First-principles data

Crystal	Symmetry	Functional	Result	observed
Hf₂AlSi	P2₁/m, #11	r2SCAN	ω_p 3.82 eV; square root of the mean-square Fermi velocity 4.65 ×10⁵ m/s; figure of merit ρ_0λ 16.7 ×10⁻¹⁶ Ω m²; smallest principal plasma frequency 3.02 eV; ħω_p (max) 4.84 eV; best-axis ρλ 10.5 ×10⁻¹⁶ Ω m²	-
AgZn(SeO₄)₂	C2/m, #12	r2SCAN	hull distance 17 meV atom⁻¹; cohesion energy 3.43 eV atom⁻¹; density 4.79 g/cm^3	-
CaFe₅P₃	Cmcm, #63	r2SCAN	ΔH_f -0.50 eV atom⁻¹	-
K₂VBr₅	C2, #5	r2SCAN+U+rVV10	hull distance 64 meV atom⁻¹; density 3.09 g/cm^3	-
Ca₂PuBr₆	R3̄, #148	r2SCAN+rVV10	hole effective mass along c 44 mₑ	-
TaV₂Sb	Ama2, #40	r2SCAN	ΔH_f -0.20 eV atom⁻¹	-
Ba₃Si₅	Cmcm, #63	HSE06	calculated energy gap 0.00 eV	-
Tb₂BiO₂	I4/mmm, #139	r2SCAN	minimum Tb–O interatomic distance 2.24 angstrom; minimum Tb–Bi interatomic distance 3.56 angstrom	-
Hg₂OI	C2/c, #15	r2SCAN+rVV10	valence-band separation E_v1 − E_v2 0.13 eV	-
TaNb2Se6	C2/m	HSE06	magnitude of the largest Nb magnetic moment within atomic spheres 0.26 μB	-
Ti3Ru5P4	Pm	r2SCAN	imaginary part of the interband dielectric function at 3 eV 19; imaginary part of the interband dielectric function at 5 eV 11	-
BaMnSn₂F₈	P1̄, #2	r2SCAN+U+rVV10	average volume per atom 15.5 Å3/atom	-
Ca₂PtIn₈	P4/mmm, #123	r2SCAN	DOS(E_F) 0.35 per eV per atom	-
Ca₂TiNbO₆	P2₁/m, #11	r2SCAN+U	elastic stiffness C44 93.2 GPa; elastic stiffness C55 97.1 GPa; elastic stiffness C66 76.7 GPa; elastic stiffness C15 3.3 GPa; elastic stiffness C25 -3.1 GPa; elastic stiffness C35 -3.3 GPa	-
Cu2Au3	C2/m	r2SCAN	mean imaginary part of the interband dielectric function from 800 to 2500 nm 17	-
ScMnPt₆	P4/mmm, #123	r2SCAN	calculated energy gap 0.00 eV	-
Pb2Se5	P1	HSE06	calculated minimum direct band gap 0.96 eV; calculated E_g (with SOC) 0.60 eV; calculated spin-orbit-corrected direct band-gap energy 0.84 eV	-
Ba2Fe2N3	Cmce	r2SCAN	Ba-site V_zz -20.9 ×10²¹ V/m²; EFG asymmetry parameter η at the Ba site 0.14; unsigned quadrupole coupling constant (QCC) of Ba 119 MHz; maximum barium nuclear quadrupole resonance (NQR) frequency 59.8 MHz; Fe-site V_zz -8.14 ×10²¹ V/m²; EFG asymmetry parameter η at the Fe site 0.71	-
calcium manganite	Cmcm, #63	r2SCAN+U shifted to the HSE06 gap	n(0) 2.37; high-frequency relative permittivity 5.61; refractive index at a wavelength of 589 nm 2.51; birefringence Δn at long wavelengths 0.198; Δn(589 nm) 0.286; Abbe number (ν_d) 11	-
Cs₂Pd₃Te₄	Fmmm, #69	HSE06	calculated minimum direct band gap 1.36 eV; calculated E_g (with SOC) 1.12 eV; calculated spin-orbit-corrected direct band-gap energy 1.33 eV	-
SrSiN2	P21/c	r2SCAN	valence-band separation E_v1 − E_v2 0.13 eV	-
C12H20N2O2S	P21	r2SCAN + SOC	spin-orbit-induced spin splitting in the valence band 9 meV; CB spin splitting 0.00 meV	-
YMgGa₃	I4̄m2, #119	r2SCAN	position of the reflectivity dip 460 nm; reflectivity at the dip 52 %	-
C₁₂H₁₉N₃O₄	Pc, #7	r2SCAN+rVV10 shifted to the HSE06 gap	n(0) 1.79; high-frequency relative permittivity 3.20; refractive index at a wavelength of 589 nm 1.95; birefringence Δn at long wavelengths 0.356; Δn(589 nm) 0.557; Abbe number (ν_d) 3.6	-
Na2C2O4	P21/c	r2SCAN shifted to the HSE06 gap	n(0) 1.55; high-frequency relative permittivity 2.40; refractive index at a wavelength of 589 nm 1.57; birefringence Δn at long wavelengths 0.246; Δn(589 nm) 0.262; Abbe number (ν_d) 50	refractive index 1.592 (at 589 nm, greatest principal value)
MnPtGeO₆	P3̄1c, #163	r2SCAN + SOC	spin magnetization 0.40 T	-
KTmTe₂	R3̄m, #166	r2SCAN+rVV10	hole effective mass in the ab plane 0.36 mₑ; hole effective mass along c 2.4 mₑ	-
Bi₂PdF₈	C2/m, #12	r2SCAN+rVV10	bulk elastic modulus 75 GPa	-
TbOsB4	Pbam	r2SCAN	unscreened plasma energy of the conduction electrons 2.99 eV; minimum unscreened ħω_p over polarizations 2.67 eV; energy of the lowest-lying plasmon 21.27 eV; solar absorptivity of the opaque material 55 %; visible transmittance T_vis at a film thickness of 10 nm 34 %; width of the photon-energy range with hyperbolic dispersion 0.00 eV	-
Bi₄ZnO₉	P2/c, #13	r2SCAN	calculated spin-orbit-corrected direct band-gap energy 1.64 eV	-
SrCuAgGe₂	I4̄m2, #119	r2SCAN	reflectance at 450 nm 41 %; reflectance at 550 nm 40 %; reflectance at 633 nm 33 %; reflectance at 650 nm 33 %	-
LaZr₂Ga₂	I4/mmm, #139	r2SCAN	DOS(E_F) 0.74 per eV per atom	-